Calculated properties

Compound & Space group & Case & Functional & Remark & Volume per atom [Å³/atom] & measured \\
\hline
BeBa$_2$N$_2$ & I4/mmm, tetragonal & +1.5% [100] uniaxial strain & DFT-PBEsol & - & 20 & - \\
Mo$_2$WTaS$_8$ & P3m1, trigonal & (0001) in-plane biaxial strain of +1% & HSE06+D3(BJ) & - & 17 & - \\
In$_4$AsSb$_3$ & Amm2, orthorhombic & - & DFT-PBEsol & - & 33 & - \\
Al$_3$V$_2$ & P4/m, tetragonal & - & DFT-HSE06 & - & 14 & - \\
Ag$_2$RbCs$_3$P$_2$ & Pm, monoclinic & - & PBEsol+D3(BJ) & - & 30 & - \\
K3NaCl4 & Cmmm & - & MACE-MPA-0 (machine-learned potential) & - & 30 & - \\
RuMn$_2$C$_6$P$_6$ & P$\bar{3}$1m, trigonal & - & DFT-PBEsol & not the ground state & 19 & - \\
Bi$_4$PtPd$_3$Gd$_4$ & P$\bar{4}$3m, cubic & - & DFT-PBEsol & - & 25 & - \\
wulfenite (lead molybdenum oxide) & I4$_1$/a, tetragonal & - & DFT-r2SCAN & - & 15 & volume = 14.90 Å³/atom (diffraction) \\
SnZnRbKTe$_4$ & I222, orthorhombic & - & vdW-DF & - & 38 & - \\
Mo$_2$Ti$_2$C$_3$ & C2/m, monoclinic & (001) in-plane biaxial strain of +1.5% & PET-OMat-S (machine-learned potential) & - & 12 & - \\
TiHfSi & I4/mmm, tetragonal & - & optB88-vdW & - & 17 & - \\
V$_2$NbC$_2$ & R$\bar{3}$m, rhombohedral & - & DFT-PBEsol & - & 11 & - \\
gamma-GeSi$_2$N$_4$ & - & under an applied pressure of 2.5 GPa & GFN1-xTB (tight binding) & - & 9 & - \\
lead(II) zirconate & R$\bar{3}$c, rhombohedral & - & DFT (LDA) & - & 14 & PbZrO3 (Pbam): volume = 14.25 Å³/atom (300 K, diffraction) \\
rubidium hexachlorohafnate & R$\bar{3}$, rhombohedral & - & DFT-r2SCAN & - & 29 & - \\